formula	space group	case	experimental value	method	remark	result
Ca2PtP	-	slab model of the (010) surface, about 9 Å thick (on the ordered crystal's own axes), with Ba for the outermost Ca	-	hybrid DFT (HSE06)	-	vacuum work function 2.4 eV
RbScTe2	P63/mmc	(11-20) surface, 4.3 Å film	-	HISS+SOC	-	VBM depth below vacuum 5.5 eV
Pd5Au(010)	C2/m	12.4 Å film	-	r2SCAN+SOC	doubtful	density of electronic states g(E) within roughly 0.2 eV on either side of the Fermi level 1.847 states/eV per atom
GeGaBiSe	P3m1	-	-	HSE06+D3	-	cell volume per atom 29 A^3/atom
Mo2GaC	R3m	Si substituting for C, 1 in 7	-	DFT (r2SCAN)	-	density of electronic states g(E) within roughly 0.4 eV on either side of the Fermi level 0.519 states/eV per atom
ScZrTaO6(100)	P42nm	7.2 Å film	-	hybrid DFT (HSE06)	-	electron affinity 3.6 eV
Fr2LiInCl6	Fm-3m	neutral V_Fr defect, 30-atom cell	-	hybrid DFT (HSE06)	-	calculated largest Eg near the Fermi energy 3.998 eV; calculated HOMO-LUMO energy gap ΔEHL 0.000 eV; maximum spin magnetic moment on a single atom 0.087 Bohr magnetons
Nb2VAu	P4/mmm	(110) surface, 11.4 Å film	-	DFT-LDA	doubtful	density of electronic states g(E) within roughly 0.2 eV on either side of the Fermi level 0.937 states/eV per atom
Co3Cu4Al7	P4/mmm	-	-	DFT-LDA	-	density of electronic states g(E) within roughly 0.4 eV on either side of the Fermi level 0.389 states/eV per atom; spin polarization near EF -0.19 %; maximum spin magnetic moment on a single atom 0.323 Bohr magnetons
B11 TiAu	-	Ge_Ti defect, 1 in 16	-	hybrid DFT (HSE06)	-	density of electronic states g(E) within roughly 0.4 eV on either side of the Fermi level 0.381 states/eV per atom
V4Mo(0001)	R-3m	4.3 Å film	-	DFT (r2SCAN)	-	density of electronic states g(E) within roughly 0.2 eV on either side of the Fermi level 1.119 states/eV per atom
ThAsS	P4/nmm	(100) surface, 9.9 Å film	-	DFT (PBEsol)	-	density of electronic states g(E) within roughly 0.2 eV on either side of the Fermi level 0.566 states/eV per atom
BeAg2SiSe4	I-4	-	-	hybrid DFT (HSE06)	-	calculated band gap 2.5 eV
Ti4GaGeN2(11-20)	P-6m2	7.5 Å film	-	DFT-LDA	-	vacuum work function 3.5 eV
AgAuPdSn(11-20)	P3m1	9.2 Å film	-	r2SCAN+D3(BJ)+SOC	-	density of electronic states g(E) within roughly 0.2 eV on either side of the Fermi level 0.348 states/eV per atom
RuWO5	Pmma	(100) surface, 5.8 Å film	-	HSE03	-	density of electronic states g(E) within roughly 0.2 eV on either side of the Fermi level 0.497 states/eV per atom
HfNi6Sn	P4/mmm	-	-	TM	doubtful: the average over energy may be far from the value at the Fermi level itself, and can even change the other way	density of electronic states g(E) within roughly 0.4 eV on either side of the Fermi level 0.594 states/eV per atom
tin dioxide	C2/m	-	SnO2 (P42/mnm): volume = 11.91 Å³/atom (diffraction)	GAM	-	cell volume per atom 13 A^3/atom
AgInGeSe4	I-4	neutral V_Ag defect, 35-atom cell	-	DFT (r2SCAN)	-	average outward breathing displacement of the defect's nearest neighbours -0.157 Å; largest atomic shift in the host crystal 0.173 Å
Nb4Ru	P-1	neutral V_Nb defect (next to 12 Nb and 2 Ru), 35-atom cell	-	optB88-vdW	-	density of electronic states g(E) within roughly 0.4 eV on either side of the Fermi level 0.883 states/eV per atom
YFeC	P42/mmc	Sr_Y defect, 1 in 8	-	TM	doubtful: it includes the strain energy of another functional's geometry	substitution energy E_sub 2.5 eV
Mn2FePtNi2(110)	P4mm	7.7 Å film	-	EV93	-	density of electronic states g(E) within roughly 0.2 eV on either side of the Fermi level 0.701 states/eV per atom; spin polarization near EF -46.96 %; maximum spin magnetic moment on a single atom 4.056 Bohr magnetons
MgB2GeO6	R-3	neutral V_B defect, 40-atom cell	-	hybrid DFT (HSE06)	-	calculated largest Eg near the Fermi energy 3.084 eV; calculated HOMO-LUMO energy gap ΔEHL 2.659 eV; cell spin magnetic moment 3 Bohr magnetons; maximum spin magnetic moment on a single atom 0.808 Bohr magnetons
TiRu3Al2	P4/mmm	neutral V_Ru defect (next to 8 Al), 24-atom cell, from the pure elements	-	DFT (PBEsol)	-	formation energy E_f 1.5 eV